crystal; space group; system; method; V/N [Å^3/atom]; observed
tetragonal ordered Ge₀.₅Sn₀.₅O; P4mm, No. 99; -; rev-vdW-DF2; 16.0; -
orthorhombic silicon(IV) oxide; Ima2, No. 46; -1% [100] uniaxial strain; DFT-PBEsol; 18.2; unstrained SiO2 (P3221): volume = 12.54 Å³/atom (diffraction)